Within revPBE, alpha-KNO₃ is found to have a formation energy of -0.9 eV/atom. In experiments on it, the formation enthalpy is -493 kJ/mol, or -1.02 eV/atom (298 K). Within HSE06+D3, AlB2-type NbB₂ is found to have a formation energy of -0.9 eV/atom. When NbB2 (P6/mmm) is measured, the formation enthalpy is -180 kJ/mol, or -0.622 eV per atom (give or take 0.016, one of five measurements, from −0.60 to −0.85 eV, at 298 K). Within HSE06+D3, Ni₃Ta (P2₁/m) is found to have a formation energy of -0.3 eV/atom. SrO₂ (I4/mmm) (at the r²SCAN equilibrium geometry) was studied in RPA, where its formation energy equals -2.2 eV/atom. Measurements on it find a formation enthalpy of -151.71 kcal/mol, or -2.1929 eV/atom. perovskite ScTbO₃ was studied in revPBE, where its formation energy equals -3.4 eV/atom. AgGaTe2 (I-42d) was studied in revPBE+D3, where its formation energy equals -0.1 eV/atom. When it is measured, the formation enthalpy is -119.6 kJ/mol (298 K, EMF). AgPd(IO3)3 (P-1) was studied in r²SCAN+D3, where its formation energy equals -0.3 eV/atom. Within B3LYP, PbCu2O2 (C2/c) is found to have a formation energy of -0.9 eV/atom. Within optB88-vdW, vacancy-ordered double perovskite Cs₂TeI₆ is found to have a formation energy of -0.9 eV/atom. chalcopyrite InAgS₂ was studied in r²SCAN+rVV10, where its formation energy equals -0.6 eV/atom. Within GGA-PBEsol, monazite LaPO₄ is found to have a formation energy of -3.1 eV/atom. In experiments on it, the formation enthalpy is -1994 kJ/mol (powder, 298 K, oxide melt solution calorimetry). TaGa₃Ca₃Si₂O₁₄ (P321) was studied in RPBE, where its formation energy equals -2.5 eV/atom. Within PBE+D3, EuOs4Sb12 (Im-3) is found to have a formation energy of -0.2 eV/atom. Within SCAN, δ-MoN (P6₃mc) is found to have a formation energy of -0.5 eV/atom. Experiment gives MoN (phase not stated) a formation enthalpy of -70 kJ/mol, or -0.363 eV/atom. Within r²SCAN, B19 PtMo is found to have a formation energy of -0.3 eV/atom. hexagonal ReB₂ was studied in vdW-DF2, where its formation energy equals -0.3 eV/atom.